At the r²SCAN level, Rb2GeF4Br2 in #139 (ε_biax = +1.5% in the (100) plane) shows a static dielectric constant ε_0 of 5.
At the r²SCAN level, CaThF6 in #225 shows a static dielectric constant ε_0 of 5.
According to PBEsol, Ca6SnS8 in #225 (remark: doubtful) has a static dielectric constant ε_0 of 11.
At the r²SCAN+D4 level, CuAlSe2 in P42/m shows a static dielectric constant ε_0 of 6. In the lab, CuAlSe2 (I-42d) shows a static permittivity of 8.28 (in the basal plane, polarised infrared reflectivity).
At the r²SCAN level, Be4Se3O in #215 shows a static dielectric constant ε_0 of 10.
At the PBEsol level, Cs2PtF2Br2 in #25 shows a static dielectric constant ε_0 of 6.
At the PBEsol level, InSnI3 in C2/m (remark: doubtful) shows a static dielectric constant ε_0 of 28.
According to r²SCAN, Mg2Cd2ZnS5 in Cm has a static dielectric constant ε_0 of 8.
At the r²SCAN level, MgBeZn2Se4 in #156 shows a static dielectric constant ε_0 of 8.
According to PBEsol, CsKZnSiTe4 in #23 (remark: doubtful) has a static dielectric constant ε_0 of 11.
At the r²SCAN+D3(BJ) level, ordered Ba0.5Sr0.5MgSe0.5S1.5 in #25 shows a static dielectric constant ε_0 of 15.
According to PBEsol, Au3TaSe4 in P-43m (remark: doubtful) has a static dielectric constant ε_0 of 9.